Pb5ZnGa6S15 (Ama2): calculated and measured properties

### Density
| source | value | notes |
|---|---|---|
| r2SCAN | 5.2 g/cm³ | calculated |
| lab | 5.36 g/cm³ | orthorhombic, calculated from X-ray cell |

### Band gap
| source | value | notes |
|---|---|---|
| HSE06 | 3.10 eV | calculated |
| r2SCAN | 2.69 eV | calculated |
| lab | 2.32 eV | orthorhombic |

### Volume
| source | value | notes |
|---|---|---|
| r2SCAN | 23.65 Å³/atom | calculated |
| lab | 22.98 Å³/atom | 293 K, diffraction |